Computed values

Task: estimate the DFT (PBEsol) result for the (010) surface of orthorhombic ordered Zr0.5Ti0.5Si2 (Amm2) (thickness t = 7.2 Å).
Answer: N(E) within ~0.2 eV of E_F 0.684 states/eV per atom

Task: estimate the DFT (PBE) result for the (001) surface of B20 RuGe (thickness t = 7.2 Å).
Answer: work function 4.61 eV

Task: estimate the BLYP result for quartz-type GeO2 (remark: doubtful).
Answer: hole eff. mass (directional harmonic avg.) 5.320 mₑ

Task: estimate the DFT (PBE) result for a neutral V_Ge center in hexagonal GeC (P-6m2) (36-atom cell, Ge-rich growth conditions) (remark: doubtful: it includes the strain energy of another functional's geometry).
Answer: formation energy 2.63 eV

Q: What does DFT (PBEsol) give for a W_Ta center in rhombohedral ordered LiTa0.5Nb0.5O3 (R3) (1-in-4 replacement) (remark: doubtful)?
A: The cell spin magnetic moment is 0.333 μ_B and the max. atomic spin moment m_s is 0.142 μ_B.

Q: What does DFT (PBEsol) give for tetragonal ZrMg2O4 (I-42d)?
A: The static relative permittivity is 11.4.

Task: estimate the DFT (PBE) result for the (10-10) surface of trigonal TaTiN2 (P-3m1) (thickness t = 5.1 Å).
Answer: surface energy σ 1.79 J/m²

Task: estimate the PET-MAD-S 1.6 (machine-learned potential) result for the (100) surface of orthorhombic AlIn2N3 (Cmc21) (thickness t = 10.3 Å).
Answer: surface energy σ 1.63 J/m²

Task: estimate the DFT (PBE) result for the (11-20) surface of CuInPI (R3m) (10.3 Å film).
Answer: conduction band minimum below the vacuum level 3.92 eV

Task: estimate the LAK result for a Fe_Mn center in monoclinic MnLiKO2 (C2/m) (1-in-6 replacement) (remark: doubtful: it includes the strain energy of another functional's geometry).
Answer: substitutional energy 1.33 eV

Task: estimate the DFT (PBE) result for the (010) surface of orthorhombic Pb2SnSiCGe3 (Amm2) (thickness t = 20.7 Å).
Answer: N(E) within ~0.2 eV of E_F 0.289 states/eV per atom

Task: estimate the DFT-LDA result for a sheet of 1T-TiSe2 (P-3m1) (5 layers).
Answer: N(E) within ~0.2 eV of E_F 0.334 states/eV per atom

Q: What does r2SCAN meta-GGA give for a Cd_Au center in cubic AuRb (Pm-3m) (1-in-16 replacement) (remark: doubtful)?
A: The cell spin magnetic moment is 0.249 μ_B and the max. atomic spin moment m_s is 0.031 μ_B.

Q: What does DFT (PBE) give for a neutral Se_Te center (next to 1 Ti and 2 Zr) in a sheet of ordered Zr0.5Ti0.5SeTe (pure-element reservoirs, 36-atom supercell)?
A: The formation energy is -0.64 eV.

Task: estimate the DFT (PBEsol) result for orthorhombic TiHfMgSrO6 (Pmm2).
Answer: formation energy -3.12 eV per atom

Q: What does r2SCAN meta-GGA give for a neutral Mn_Sb center in monoclinic MnSbSe2I (C2/m) (calculated in a cell of 30 atoms)?
A: The calculated max. energy gap near E_F is 1.047 eV and the calculated gap between the highest occupied and lowest unoccupied levels is 0.000 eV.

Q: What does PBE+D4 give for NiAs-type MgTe?
A: The mean atomic volume is 25.6 Å^3/atom.
Measurements on MgTe (P63mc) find a volume of 32.42 Å³/atom (diffraction).

Q: What does revPBE give for NaCuCo2O4 (P-1) (remark: doubtful)?
A: The m_e* is 0.91 mₑ.

Task: estimate the DFT (PBE) result for a N_O center in cubic OsO3 (Pm-3m) (1-in-24 replacement).
Answer: lattice constant a 3.759 angstrom, average of the 2 shortest interatomic distances from the doping site 1.825 angstrom and change in cell volume per atom 0.103 %

Q: What does DFT (PBEsol) give for the (110) surface of tetragonal Ca3BN3 (P4/mmm) (thickness t = 12.5 Å)?
A: The surface energy σ is 0.66 J/m².

Q: What does DFT (PBEsol) give for the (010) surface of orthorhombic NiCoSi2 (Pmc21) (thickness t = 11.5 Å)?
A: The mean nearest-neighbor separation is 2.235 angstrom, the film thickness t from the outermost nuclear positions is 10.54 angstrom and the shortest nearest-neighbor distance is 2.191 angstrom.

Q: What does PBE+D3(BJ) give for the (0001) surface of ilmenite-type MgSiO3 (thickness t = 13.7 Å)?
A: The VBM depth below vacuum is 5.27 eV.

Q: What does HSE06 hybrid DFT give for rhombohedral ordered SnS1.75Se0.25 (R3m)?
A: The calculated max. energy gap near E_F is 1.763 eV and the calculated gap between the highest occupied and lowest unoccupied levels is 1.763 eV.

Task: estimate the r2SCAN+D3(BJ) result for InGaS2 (P-6m2) (remark: doubtful: it includes the strain energy of another functional's geometry).
Answer: formation energy -0.77 eV per atom

Q: What does revPBE give for wurtzite InN?
A: The calculated gap between the highest occupied and lowest unoccupied levels is 0.000 eV.

Q: What does vdW-DF-cx give for monoclinic InBi2SbTe6 (Cm)?
A: The N(E) within ~0.4 eV of E_F is 0.178 states/eV per atom.

Task: estimate the PET-OMat-S (machine-learned potential) result for a Bi_Co center in orthorhombic Ni2CoS4 (Fddd) (1-in-4 replacement).
Answer: substitutional energy 2.29 eV

Task: estimate the PET-OMat-S (machine-learned potential) result for the (010) surface of brookite (TiO2) (thickness t = 9.3 Å).
Answer: surface energy σ 0.79 J/m²
Measurements on TiO2 (brookite, Pbca) find a mean surface energy of 1 J/m² (calorimetry).

Q: What does DFT-LDA give for a sheet of TiMo2VTe8 (Pm) (1 layer)?
A: The cleavage energy E_cl is 0.38 J/m².

Task: estimate the DFT (PBE) result for MgMn6AlGa2As3 (P-6m2).
Answer: N(E) within ~0.4 eV of E_F 0.615 states/eV per atom, spin polarization near the Fermi level -12.10 %, max. atomic spin moment m_s 2.190 μ_B and mixing energy relative to MgMn6Ga3As3 and MgMn6Al3As3 in the P-6m2 structure 2.774 meV atom⁻¹

Q: What does HSE06@PBE give for the (110) surface of rutile SnO2 (P42/mnm) (16.8 Å film)?
A: The VBM depth below vacuum is 8.72 eV.
Measurements on SnO2 (P42/mnm) find an ionisation energy of 7.9 eV (valence band maximum relative to vacuum).

Task: estimate the DFT (PBE) result for rhombohedral TiMg2GeO6 (R3).
Answer: calculated band gap E_g 3.19 eV